Computed values

formula; space group; method; atomic volume [Å³/atom]; experiment
FeSbO4; Cm, No. 8; DFT-r2SCAN; 11.1; -
chalcopyrite-type LiPN2; -; DFT-r2SCAN; 9.3; volume = 9.31 Å³/atom (diffraction)
Na4Fe2ZnAs4; I-42m, No. 121; r2SCAN+rVV10; 20.4; -
A15 V3Au; -; DFT-PBE; 14.4; V3Au (Pm-3m): volume = 15.57 Å³/atom (diffraction)
CoCN2; P6_3/mmc, No. 194; DFT-r2SCAN; 10.2; volume = 10.49 Å³/atom (293 K, diffraction)
KNbF6; P4_2/mcm, No. 132; DFT-PBE; 18.1; KNbF6 (P-4c2): volume = 16.85 Å³/atom (diffraction)
V2O5; I4_1, No. 80; r2SCAN+U; 23.4; V2O5 (Pmmn): volume = 12.91 Å³/atom (diffraction)
LiTc; P-6m2; DFT-r2SCAN; 14.1; -